First-principles data

Ga3ZnTi2 (space group No. 65)
functional: HSE06
remark: without LO-TO splitting
highest-frequency Γ mode without LO–TO splitting: 310 cm^-1

NbMn2B4 (space group No. 71)
functional: PBEsol+SOC
density of states N(E) averaged over approximately EF ± 0.2 eV: 0.372 states/eV per atom
highest spin magnetic moment among all atomic sites: 1.922 μB
largest orbital moment magnitude on any atom: 0.010 μB

Hf3Fe2Si4 (space group No. 12)
functional: r²SCAN
mean atomic volume: 14.9 Å³ per atom

Ga4PBi3 (space group No. 215)
functional: GGA-PBEsol
density of states N(E) averaged over approximately EF ± 0.2 eV: 0.084 states/eV per atom

ordered Si2.5Sn1.5C (space group No. 8), under uniaxial strain of +2% in the [010] direction
functional: r²SCAN
remark: doubtful: the k-mesh, or the interpolation on it, may be too coarse
elastic strain energy: -0.113 meV atom⁻¹
σ_uniaxial (tensile > 0): -0.449 GPa

Ni3Co (space group No. 187), under biaxial strain of +1.5% in the (0001) plane, other dimensions fixed
functional: r²SCAN+rVV10
density of states N(E) averaged over approximately EF ± 0.2 eV: 1.195 states/eV per atom
average vF: 2.955 10⁵ m/s
spin polarisation in the vicinity of the Fermi level: -76.16 %
highest spin magnetic moment among all atomic sites: 2.008 μB
elastic strain energy: 8.196 meV atom⁻¹
avg. in-plane stress (+ = tension): 7.853 GPa
experiment: unstrained Ni3Co (Fm-3m): ordered moment = 1.9 μB (for Co, neutron diffraction)

CrNaTe2 (space group No. 164)
functional: PBEsol+U+SOC
calculated energy band gap: 0.00 eV

Lu3O (space group No. 182)
functional: GGA-PBEsol
heat of formation: -1.42 eV/atom

CdAu3Mn (space group No. 11)
functional: r²SCAN+rVV10
calculated energy band gap: 0.00 eV

Zn4Mg2SeTe5 (space group No. 156), constrained to the Cd2Zn4SeTe5 lattice
functional: PET-OMat-S (machine-learned potential)
elastic stiffness coefficient c44: 14.16 GPa
νH: 0.297
aggregate compressional wave velocity VP: 3.562 km s⁻¹
polycrystalline transverse sound velocity: 1.913 km s⁻¹
elastic Debye temperature θD: 203.0 K

PbTh (space group No. 141)
functional: r²SCAN
mean atomic volume: 30.8 Å³ per atom
experiment: volume = 29.15 Å³/atom (diffraction)

Mg2Y3Sn (space group P-3m1)
functional: r²SCAN
mean atomic volume: 26.7 Å³ per atom

ordered Sn0.5Ge0.1Si0.4 (space group No. 8)
functional: MACE-MPA-0 (machine-learned potential)
VRH shear modulus G: 22.37 GPa
polycrystalline Young's modulus (Hill): 59.68 GPa
νH: 0.334
Vickers hardness (empirical model): 3.378 GPa
aggregate compressional wave velocity VP: 4.366 km s⁻¹
polycrystalline transverse sound velocity: 2.180 km s⁻¹

PtYCd2 (space group No. 63)
functional: r²SCAN+SOC
density of states N(E) averaged over approximately EF ± 0.2 eV: 0.417 states/eV per atom

Co2IrNi2Al5 (space group Amm2)
functional: PET-OMat-S (machine-learned potential)
mean atomic volume: 12.3 Å³ per atom

Ni7Pt (space group No. 65)
functional: GGA-PBEsol
heat of formation: -0.03 eV/atom